First-principles data

MnRh2Al3 (space group P4/mmm), +2% biaxial strain in the (110) plane; MACE-MPA-0 (machine-learned potential); energy relative to the unstrained cell 8.689 meV/atom; mean in-plane stress, positive in tension 4.989 GPa
RhIn2 (space group Fm-3m); DFT (r2SCAN); density 8.747 g/cm³; mean distance to the nearest neighbour 2.737 Å; lattice constant a 6.321 Å; mean distance from the In site to its 4 nearest neighbours 2.737 Å
Mg₂WAu₃ (space group P4/mmm, tetragonal); DFT-PBEsol; lowest optical phonon at the zone centre (negative if imaginary) 52.00 cm⁻¹
In₄Al₂N₅P (space group P3m1, trigonal); DFT (r2SCAN); volume 15 Å³/atom
CaPdRuSi₂ (space group I-4m2, tetragonal); MACE-MPA-0 (machine-learned potential); shear modulus (Hill average) 49.54 GPa; Young's modulus (Hill average) 128.9 GPa; elastic constant C11 171.6 GPa; elastic constant C12 74.80 GPa; elastic constant C13 80.62 GPa; elastic constant C33 159.1 GPa
Mg3ZrTi2Pd6 (space group Immm); DFT (r2SCAN); density 7.676 g/cm³; mean distance to the nearest neighbour 2.718 Å; lattice constant a 4.508 Å; lattice constant b 6.382 Å; lattice constant c 13.51 Å; mean distance from Zr to its 8 nearest neighbours 2.820 Å
MgZn₅S₃Se₃ (space group P3m1, trigonal), ε_biax = +1.2% in the (0001) plane; MACE-MPA-0 (machine-learned potential); energy relative to the unstrained cell 2.369 meV/atom; mean in-plane stress, positive in tension 1.379 GPa
Pd₂PtSn (space group P4/mmm, tetragonal); vdW-DF2; lowest optical phonon at the zone centre (negative if imaginary) 69.77 cm⁻¹
LaIrAs (space group I4₁md, tetragonal), ε_biax = +1% in the (100) plane; revTPSS; density of states within about 0.2 eV of the Fermi level 0.570 states/eV per atom
AlGaTe₂ (space group Cm, monoclinic); r2SCAN+D3(BJ); density 4.712 g/cm³; mean distance to the nearest neighbour 2.561 Å; lattice constant a 17.80 Å; lattice constant b 4.093 Å; lattice constant c 10.64 Å; β of the conventional cell 106.2 °
B2 NiMn; MEAM (force field); volume 12 Å³/atom [measured: volume 13.23 Å³/atom (diffraction)]
MnIr₃ (space group P4/mmm, tetragonal); hybrid DFT (HSE06) (remark: not the ground state); volume 14 Å³/atom
SnGe₇Si₄ (space group P1, triclinic), ε_biax = +1.6% in the (001) plane; BEEF-vdW (remark: doubtful: the gap is so narrow that the bands may be crossed or inverted); calculated smallest direct gap 0.038 eV
Hf2VS3Se3 (space group R3); r2SCAN+rVV10; lowest optical phonon at the zone centre (negative if imaginary) 62.08 cm⁻¹
V₅Pt (space group Cmmm, orthorhombic); PET-MAD-S 1.6 (machine-learned potential); bulk modulus 186 GPa
Si2GeSn (space group R3m), +2.4% biaxial strain in the (0001) plane; r2SCAN-L; volume 25 Å³/atom